First-principles data

[r²SCAN] hexagonal SrPd2Ga3 (#191): atomic volume = 18.6 A^3/atom
[HISS] trigonal Ba2ZnF6 (#164), +1.5% uniaxial strain along [0001], other dimensions held: calculated minimum direct energy gap = 9.372 eV
[MACE-MPA-0 (machine-learned potential)] tetragonal BaLaMnO4 (#107): Voigt–Reuss–Hill shear modulus = 45.13 GPa, E_VRH = 115.2 GPa, stiffness matrix element C11 = 154.5 GPa, stiffness matrix element C12 = 54.00 GPa, stiffness matrix element C13 = 66.01 GPa, stiffness matrix element C33 = 101.7 GPa
[LDA] tetragonal Au4In2Sn3BiSb2 (#121): E_f = -0.04 eV/atom
[PET-MAD-S 1.6 (machine-learned potential)] rhombohedral Pb2Ge3 (#166) (remark: doubtful: it relaxed to a cell whose proportions differ from the given one's by over 8%): Voigt–Reuss–Hill shear modulus = 12.03 GPa, E_VRH = 32.97 GPa, stiffness matrix element C11 = 57.01 GPa, stiffness matrix element C12 = 24.20 GPa, stiffness matrix element C13 = 42.88 GPa, stiffness matrix element C33 = 63.15 GPa
[r²SCAN] LaPd2Ga3 (P6/mmm): E_f = -0.81 eV/atom
[LDA] Ga2Te5 (I4/m): E_f = -0.20 eV/atom
[MACE-MPA-0 (machine-learned potential)] tetragonal CaMg2Cu2 (#139) (remark: without LO-TO splitting): highest Γ-point phonon frequency = 266 cm^-1
[r²SCAN] trigonal Ca2SnS3 (#164): calculated bandgap = 1.98 eV
[LDA] cubic Pt7Ag (#225): calculated bandgap = 0.00 eV
[r²SCAN] rhombohedral Au5Sn (#155), at 5 GPa: DOS within ~0.2 eV of EF = 0.255 states/eV per atom
[PET-OMat-S (machine-learned potential)] tetragonal ZrNbSn2Sb2 (#99): stiffness matrix element C44 = 58.45 GPa, VRH Poisson's ratio = 0.252, longitudinal wave velocity of the polycrystalline aggregate = 4.614 km/s, isotropic aggregate VS = 2.657 km/s, Debye characteristic temperature from elastic data = 307.9 K
[LDA] monoclinic Ba2LaAsO6 (#12) (remark: doubtful: it includes the strain energy of another functional's geometry): E_f = -2.85 eV/atom
[HSE] hexagonal TiNiAs (#194), on the lattice of HfNiAs: calculated bandgap = 0.00 eV
[DD-RSH-CAM] triclinic ordered InPSTe0.5Se2.5 (#1): calculated bandgap = 2.57 eV
[HSE] Ba3SrHf2S8 (C2) (remark: without LO-TO splitting): highest Γ-point phonon frequency = 390 cm^-1
[r²SCAN] CdSnZn2Te4 (I-4): E_f = -0.37 eV/atom
[PET-OMAD-S+D3(BJ) (machine-learned potential)] LiGaSSe (I212121): B0 = 46 GPa
[HSE] orthorhombic MgRuGa (#47) (remark: without LO-TO splitting): highest Γ-point phonon frequency = 313 cm^-1
[GGA-PBEsol] ZrNbIn (I4mm): lowest zone-center optical phonon frequency (negative if imaginary) = 157.6 cm^-1
[SevenNet-0 (machine-learned potential)] tetragonal Hf2RhAu3 (#99), +0.5% uniaxial strain along [110]: lowest zone-center optical phonon frequency (negative if imaginary) = 46.57 cm^-1
[GGA-PBEsol] MgHgS2 (P3m1): E_f = -0.81 eV/atom
[GGA-PBEsol] orthorhombic Sn2OFBr (#67), +1.8% shear strain between [010] and [001]: lowest zone-center optical phonon frequency (negative if imaginary) = 41.41 cm^-1, average electronic part of the relative permittivity = 6.456, direction-averaged n(0) = 2.541
[HSE] orthorhombic PbYAgS2Se (#63), on the lattice of BaYAgS2Se (remark: without LO-TO splitting): highest Γ-point phonon frequency = 263 cm^-1
[GGA-PBEsol] M'-YTaO4 (#13), -0.5% biaxial strain in the (010) plane: calculated bandgap = 4.03 eV [expt.: unstrained YTaO4 (P2/c): band gap 5.1 eV (powder, absorption edge and luminescence excitation)]
[r²SCAN] brownmillerite Sr2In2O5 (Ima2), +2.4% biaxial strain in the (100) plane, other dimensions held: average nearest-neighbor distance = 2.193 Å, minimum distance from In to its nearest neighbors = 2.043 Å, longest In–X distance (X = first-shell neighbor) = 2.270 Å
[SevenNet-0 (machine-learned potential)] orthorhombic W3Nb (#25): atomic volume = 16.8 A^3/atom
[r²SCAN] tetragonal Ti3Ni2Ga (#123), on the lattice of Sc3Ni2Ga: average nearest-neighbor distance = 2.742 Å, mean distance between the Ti site and its first-shell neighbors = 2.935 Å
[r²SCAN] trigonal In5AlN3As3 (#156): DOS within ~0.4 eV of EF = 0.089 states/eV per atom
[AM05] tetragonal Co2PdPt5 (#139), +1.2% uniaxial strain along [001]: magnetic moment per atom = 0.74 Bohr magnetons per atom
[GGA-PBEsol] TiPt2In (P4/mmm), on the lattice of ScPt2In (remark: without LO-TO splitting): highest Γ-point phonon frequency = 253 cm^-1
[OFR2] Ti4Si3GeS4 (I-42m): calculated bandgap = 0.00 eV